DFT results

## Bi4P4Te3S3 in #10
SevenNet-l3i5 (machine-learned potential) results
remark: doubtful: it relaxed to a cell whose proportions differ from the given one's by over 8%
atomic volume: 28 Å³ per atom

## LiFe2ZnAs2 in Pmma
DFT-PBEsol results
atomic volume: 14 Å³ per atom

## δ-Ni2Al3
DFT-PBE results
atomic volume: 14 Å³ per atom

## TaGe2 in P6222
DFT-PBEsol results
atomic volume: 16 Å³ per atom
lab value: volume = 15.79 Å³/atom (diffraction)

## CrGe2Se3 in #71
DFT (LDA) results
atomic volume: 20 Å³ per atom

## ordered Al0.75In0.25As in #215
MACE-MPA-0 (machine-learned potential) results
atomic volume: 25 Å³ per atom

## Si2C3 in C2/m
Tersoff (force field) results
remark: doubtful: it relaxed to a cell whose proportions differ from the given one's by over 8%
atomic volume: 10 Å³ per atom

## Ti3Cr2N5 in C2/m
PET-OMat-S (machine-learned potential) results
atomic volume: 9 Å³ per atom

## Sr4Nb2TiPbO12 in #123
MACE-MPA-0 (machine-learned potential) results
atomic volume: 15 Å³ per atom

## Cd4SeSTe2 in #6
PET-MAD-S 1.6 (machine-learned potential) results
atomic volume: 31 Å³ per atom

## Al in Fm-3m
DFT (LDA) results
atomic volume: 16 Å³ per atom
lab value: volume = 16.60 Å³/atom (diffraction)

## Al2In2Sb3N in #35
DFT (r2SCAN) results
atomic volume: 26 Å³ per atom

## SnGeSSe in #160
PET-OMat-S (machine-learned potential) results
atomic volume: 25 Å³ per atom

## Ta2NbN3 in #189
DFT-PBEsol results
atomic volume: 11 Å³ per atom

## lithium cobaltate in #186
PET-OMAD-S (machine-learned potential) results
atomic volume: 8 Å³ per atom
lab value: LiCoO2 (R-3m): volume = 8.04 Å³/atom (298 K, diffraction)

## K in Fm-3m
DFT (LDA) results
atomic volume: 57 Å³ per atom
lab value: K (Im-3m): volume = 72.23 Å³/atom (78 K, diffraction)

## GeSiO4 in C2221
DFT-PBE results
atomic volume: 15 Å³ per atom

## ordered Zr0.5Ti0.5Si2 in #38
PET-OMat-S (machine-learned potential) results
atomic volume: 16 Å³ per atom

## Zn4Te2SeS in P-42m
DFT-PBEsol results
atomic volume: 24 Å³ per atom

## hexagonal-diamond germanium in #194
PET-OMAD-S (machine-learned potential) results
atomic volume: 23 Å³ per atom
lab value: Ge (Fd-3m): volume = 22.64 Å³/atom (298 K, diffraction)

## omega-phase titanium
DFT-PBEsol results
atomic volume: 16 Å³ per atom
lab value: Ti (P63/mmc): volume = 17.66 Å³/atom (diffraction)

## La2SOTe in I-4m2
DFT-PBEsol results
atomic volume: 26 Å³ per atom

## titania(B) in #12
DFT-PBEsol results
atomic volume: 12 Å³ per atom
lab value: TiO2 (P42/mnm): volume = 10.39 Å³/atom (300 K, diffraction)

## TaNb2 in Fmmm
DFT-PBE results
atomic volume: 18 Å³ per atom

## body-centered cubic elemental sodium
PBEsol+D3(BJ) results
atomic volume: 33 Å³ per atom
lab value: volume = 39.49 Å³/atom (293 K, diffraction)

## KAg in #123
PET-OMat-S (machine-learned potential) results
atomic volume: 35 Å³ per atom

## L12 AlCu3 in #221
EAM (force field) results
atomic volume: 12 Å³ per atom

## ZnGeAsP in #24
SevenNet-l3i5 (machine-learned potential) results
atomic volume: 22 Å³ per atom

## YScAl4N6 in #6
DFT (r2SCAN) results
atomic volume: 11 Å³ per atom

## Be6Te5S in #8
PET-MAD-S 1.6 (machine-learned potential) results
atomic volume: 21 Å³ per atom

## Cs2LiGaH5F in #8
PET-MAD-S 1.6 (machine-learned potential) results
atomic volume: 17 Å³ per atom

## BeZnCdTe3 in #9
DFT (r2SCAN) results
atomic volume: 28 Å³ per atom